Ag2HgI4 (P-42m): theory against experiment

Lattice constant a
- calculated, r2SCAN meta-GGA: 6.499 Å
- calculated, HSE06 hybrid DFT: 6.588 Å
- calculated, DFT (PBEsol): 6.347 Å
- measured: 6.34 Å (diffraction)

Lattice constant c
- calculated, DFT (PBEsol): 6.284 Å
- calculated, r2SCAN meta-GGA: 6.371 Å
- calculated, HSE06 hybrid DFT: 6.384 Å
- measured: 6.34 Å (diffraction)

Volume
- calculated, optB88-vdW: 38.84 Å³/atom
- calculated, DFT (PBEsol): 36.18 Å³/atom
- calculated, r2SCAN meta-GGA: 38.45 Å³/atom
- calculated, r²SCAN+D3(BJ)-ATM: 37.29 Å³/atom
- calculated, PET-OMat-S+D3(BJ) (machine-learned potential): 36.42 Å³/atom
- calculated, WC: 36.52 Å³/atom
- calculated, TM: 36.35 Å³/atom
- calculated, r²SCAN+D4: 37.37 Å³/atom
- calculated, PET-MAD-S 1.6 (machine-learned potential): 38.15 Å³/atom
- calculated, PET-OMAD-S (machine-learned potential): 36.48 Å³/atom
- calculated, r²SCAN+rVV10: 36.64 Å³/atom
- calculated, GFN1-xTB (tight binding): 38.44 Å³/atom
- calculated, DFT-LDA: 32.83 Å³/atom
- measured: 36.41 Å³/atom (diffraction)